Q: What does GGA-PBEsol give for rock-salt CsH (space group Fm-3m)?
A: The calculated band gap is 2.07 eV.
When it is measured, the band gap is 4.4 eV (at zero pressure).

Q: What does GGA-PBEsol give for orthorhombic strontium lead hydride Sr₃PbH₂ (space group Cmcm) (remark: doubtful: the gap is so narrow that the bands may be crossed or inverted)?
A: The calculated band gap is 0.05 eV.

Task: estimate the r2SCAN+SOC result for B2 HfIr (space group Pm3̄m).
Answer: calculated band gap 0.00 eV

Q: What does rVV10 give for monoclinic C₈H₂I₄O₄ (space group C2/m) (under an applied pressure of 4.5 GPa)?
A: The calculated band gap is 1.51 eV.

Task: estimate the mBEEF result for Ba6Zn2CdIn3 (space group Immm).
Answer: calculated band gap 0.00 eV

Q: What does GGA-PBEsol give for orthorhombic ruthenium cobalt nickel silicide RuCoNiSi₆ (space group Imm2) (under an applied pressure of 6 GPa)?
A: The calculated band gap is 0.00 eV.

Task: estimate the TASK result for ilmenite LiNbO₃ (strained +1.8% in shear between [11̄00] and [0001]).
Answer: calculated band gap 5.02 eV
In experiments on unstrained LiNbO3 (R3c), the optical gap is 3.85 eV (optical absorption).

Task: estimate the HSE06 result for tetragonal Ca₂SSb₂Sr₂ (space group I4/mmm).
Answer: calculated band gap 1.39 eV

Q: What does HSE06 give for AlGa3Sn4Se4 (space group Pm)?
A: The calculated band gap is 0.00 eV.

Q: What does HSE06 give for LiSr4TaNb2O12 (space group I4/mmm)?
A: The calculated band gap is 4.05 eV.

Task: estimate the rVV10 result for triclinic C₈H₂₀Cu₂I₂N₄S₄ (space group P1̄).
Answer: calculated band gap 1.92 eV

Task: estimate the LC-ωPBE result for monoclinic AsTe₂ (space group C2/m) (uniaxially strained by -3% along [100]) (remark: doubtful: the k-points may have missed a band edge, or a crossing of bands).
Answer: calculated band gap 5.54 eV

Q: What does r²SCAN give for monoclinic lead zirconium oxide PbZrO₃ (space group P2₁/m) (ε = +2.4% along [010], all other strain components zero)?
A: The calculated band gap is 3.32 eV.

Q: What does GGA-PBEsol give for tetragonal intermetallic V₃Zn₂ (space group I4/mmm)?
A: The calculated band gap is 0.00 eV.

Q: What does r2SCAN+SOC give for tetragonal intermetallic Y₂CuZn₄Ga₃ (space group P4̄m2) (-1% biaxial strain parallel to (100))?
A: The calculated band gap is 0.00 eV.

Q: What does HSE06 give for trigonal Al₃As₃InSb (space group P3m1)?
A: The calculated band gap is 1.05 eV.

Task: estimate the LDA result for Zr2V2SiGe (space group I4mm).
Answer: calculated band gap 0.00 eV

Task: estimate the WC result for ZrIr2Co (space group P4/mmm) (-3.6% biaxial strain in the (100) plane, other dimensions held).
Answer: calculated band gap 0.00 eV

Task: estimate the GGA-PBEsol result for rhombohedral titanium bismuth ruthenium oxide TiBi₂RuO₆ (space group R3).
Answer: calculated band gap 0.30 eV

Task: estimate the HSEsol result for Ir2CoPdSi2 (space group P3m1) (-2% biaxial strain in the (0001) plane).
Answer: calculated band gap 0.00 eV

Q: What does TASK give for Zn3SnHg2S6 (space group P1)?
A: The calculated band gap is 1.47 eV.

Task: estimate the r²SCAN result for triclinic intermetallic Pd₄In₃Sn₃ (space group P1̄).
Answer: calculated band gap 0.00 eV

Q: What does r2SCAN+rVV10 give for hexagonal intermetallic PtNi₇ (space group P6̄m2)?
A: The calculated band gap is 0.00 eV.

Task: estimate the LDA result for monoclinic hafnium zirconium nickel arsenide HfZr₂Ni₄As₄ (space group Pm) (lattice parameters set to HfZr₂Pd₄As₄ values).
Answer: calculated band gap 0.00 eV

Q: What does HISS give for LuGa3 (space group Pm-3m)?
A: The calculated band gap is 0.00 eV.
Measurements on it find a band gap of 0 eV (a metal, no gap).

Task: estimate the HSE06+D3(BJ) result for triclinic C₉H₆FeO₈ (space group P1̄).
Answer: calculated band gap 3.66 eV

Task: estimate the AM05 result for tetragonal intermetallic Sc₃ZrPd₂ (space group P4/mmm).
Answer: calculated band gap 0.00 eV

Q: What does r2SCAN0 give for orthorhombic lanthanum lutetium tantalum oxide LaLu₂TaO₇ (space group Cmcm) (-0.75% biaxial strain parallel to (001))?
A: The calculated band gap is 6.22 eV.

Q: What does LAK give for Zr3PtPdNiAl3 (space group P-62m)?
A: The calculated band gap is 0.00 eV.

Q: What does GGA-PBEsol give for tetragonal intermetallic Mn₁₄CrCo (space group P4/mmm) (under an applied pressure of 4 GPa)?
A: The calculated band gap is 0.00 eV.

Task: estimate the r2SCAN-L result for K2TeBr4I2 (space group C2/m) (-1% biaxial strain in the (010) plane).
Answer: calculated band gap 1.99 eV

Q: What does rVV10 give for tetragonal intermetallic MnPt₅Zn₄ (space group P4/mmm)?
A: The calculated band gap is 0.00 eV.